Calculated properties

[r²SCAN] barium strontium copper oxide BaSrCuO3 (#44) (remark: doubtful: it includes the strain energy of another functional's geometry): heat of formation = -2.2 eV per atom
[PET-OMAD-S (machine-learned potential)] In2Ga2P3Sb (#38): incompressibility = 62 GPa
[r²SCAN] yttrium scandium indium nitride YScInN3 (#156) (remark: without LO-TO splitting): highest optical phonon frequency at Γ = 612 cm-1
[HSE06@PBE] Al4PAsSb2 (#8), +2% (100) biaxial strain, out-of-plane dimension fixed: calculated energy gap = 0.9 eV
[GGA-PBE] LaMnSi2 (Cmcm), +2.4% biaxial strain in the (100) plane: magnetic moment per atom = 0.5 μB/atom; vs expt.: unstrained LaMnSi2 (Cmcm): saturation moment per atom = 0.45 μB (powder, 4.2 K, magnetisation extrapolated to infinite field)
[PBE+U] Sr2Ni2O5 (Pbam): volume per atom = 13 Å³ per atom
[PET-MAD-S 1.6 (machine-learned potential)] lithium strontium indium antimonide LiSr2InSb2 (#31): min. optical phonon freq. at Γ (imag. as negative) = 32.94 cm-1
[GGA-PBEsol] ReWS3Se, two-dimensional structure: calculated energy gap = 0.0 eV
[SevenNet-0 (machine-learned potential)] LaYCo4P4 (C2/m), +2% biaxial strain in the (001) plane: energy difference ΔE with respect to the unstrained lattice = 6.646 meV per atom, ⟨σ∥⟩ (tension positive) = 3.491 GPa
[HSE06@PBE] Sb2Te2S (#160): calculated Eg (direct) = 0.640 eV
[non-SCC DFTB (tight binding)] alpha-quartz SiO2 (#154), +2% (0001) biaxial strain, out-of-plane dimension fixed (remark: without LO-TO splitting): highest optical phonon frequency at Γ = 1188 cm-1; vs expt.: unstrained SiO2 (P3221): highest zone-centre phonon = 1157 cm⁻¹ (1.5 K, infrared reflectivity fit)
[r²SCAN] Au3Ag2In2Sb3 (Pm): density of electronic states g(E) within roughly 0.2 eV on either side of the Fermi level = 0.318 states/eV per atom
[PET-OMat-S (machine-learned potential)] lead tin selenide Pb4SnSe5 (#139), (001) biaxial strain, ε = -1.5%: volume per atom = 29 Å³ per atom
[rev-vdW-DF2] Si3C2Ge (P3m1): volume per atom = 14 Å³ per atom
[GGA-PBE] In-Cu compound InCu (#221): volume per atom = 18 Å³ per atom
[optB88-vdW] ordered W0.5Mo0.5O3 (#123) (remark: doubtful): density of electronic states g(E) within roughly 0.2 eV on either side of the Fermi level = 0.115 states/eV per atom
[GGA-PBEsol] indium gallium aluminum oxide InGaAl2O6 (#8): polycrystalline transverse sound velocity = 3.741 km s⁻¹, θD from the mean sound velocity = 561.3 K
[PET-OMAD-S (machine-learned potential)] Na3BiSe3 (P213): min. optical phonon freq. at Γ (imag. as negative) = 36.08 cm-1
[WC] Mn-Pt-Ni compound Mn2PtNi9 (#123): density of electronic states g(E) within roughly 0.4 eV on either side of the Fermi level = 1.259 states/eV per atom, spin polarization near EF = -21.52 %, highest spin moment of any atom = 3.264 μB
[PET-OMat-S (machine-learned potential)] hafnium zirconium niobium nitride HfZr3Nb2N6 (#156), (0001) biaxial strain, ε = +1%: volume per atom = 12 Å³ per atom
[WC] Ag-Zn compound AgZn (#166) (remark: doubtful: it includes the strain energy of another functional's geometry): ΔE (vs. P4/mmm phase) = 17.97 meV per atom
[GW (G0W0@PBE)] rutile GeO2 (P42/mnm): calculated energy gap = 3.1 eV; vs expt.: band gap = 4.68 eV (rutile)
[PET-MAD-S 1.6 (machine-learned potential)] MgSiP2 (#33): volume per atom = 21 Å³ per atom; vs expt.: MgSiP2 (I-42d): volume = 20.65 Å³/atom (diffraction)
[PBEsol+SOC] scandium gold germanide ScAuGe (#186), (11-20) biaxial strain, ε = +1%: calculated energy gap = 0.0 eV